- Mo2TcSi (P4_2/mmc, No. 131): r2SCAN+rVV10 volume 14.2 Å^3/atom
- Sc2WRu5B2 (P4/mbm, No. 127): r²SCAN volume 13.4 Å^3/atom
- Y3NbO7 (C222_1, No. 20): r²SCAN volume 13.3 Å^3/atom
- Tl2HfCl6 (Fm-3m): r2SCAN+rVV10 volume 26.9 Å^3/atom
- Fe4GaAl3 (Pmmm): r²SCAN volume 12.8 Å^3/atom
- Cu5AuGe5BO18 (P1, No. 1): r2SCAN+U volume 16.5 Å^3/atom
- BaGeF6 (barium fluorogermanate) (R-3m, No. 166): r2SCAN+rVV10 volume 13.5 Å^3/atom; vs lab value: volume = 13.63 Å³/atom (diffraction)
- chalcopyrite zinc germanium diarsenide (I-42d, No. 122): r²SCAN volume 22.5 Å^3/atom; vs lab value: volume = 22.40 Å³/atom (diffraction)
- Ni7Ga2O10 (P2_1/m, No. 11): r2SCAN+U volume 9.5 Å^3/atom
- LiMnScWO6 (R3, No. 146): HSE06 volume 11.1 Å^3/atom
- Mg2Mn3O8 (R-3m, No. 166): r²SCAN volume 10.8 Å^3/atom
- Th4Ge3Bi (Pmmm): r2SCAN+rVV10 volume 29.5 Å^3/atom
- LuThMn18Co20 (I4/m, No. 87): r²SCAN volume 12.2 Å^3/atom
- In3GeO6 (Cmc21): r²SCAN volume 12.9 Å^3/atom
- LiZnN (Pnma): r²SCAN volume 9.8 Å^3/atom; vs lab value: LiZnN (F-43m): volume = 9.67 Å³/atom (diffraction)
- HfGeTe (P4/nmm, No. 129): r2SCAN+rVV10 volume 21.1 Å^3/atom; vs lab value: volume = 21.22 Å³/atom (diffraction)
- In4Si3P3N13 (P-43n, No. 218): r²SCAN volume 12.7 Å^3/atom
- spinel tricobalt tetraoxide: r2SCAN+U volume 9.4 Å^3/atom; vs lab value: volume = 9.37 Å³/atom (diffraction)
- Na4RhH4F (I4/m, No. 87): r²SCAN volume 14.1 Å^3/atom
- YGaSn2 (Cmcm, No. 63): r²SCAN volume 25.1 Å^3/atom
- CoIr6Al (P4/mmm, No. 123): r²SCAN volume 13.8 Å^3/atom
- TlGaCl6 (P2_12_12, No. 18): r2SCAN+rVV10 volume 29.1 Å^3/atom
- BaGe2Se5 (Fd-3m, No. 227): r2SCAN+rVV10 volume 29.9 Å^3/atom
- SnTe (R3m): r2SCAN+rVV10 volume 31.9 Å^3/atom; vs lab value: SnTe (Fm-3m): volume = 31.11 Å³/atom (diffraction)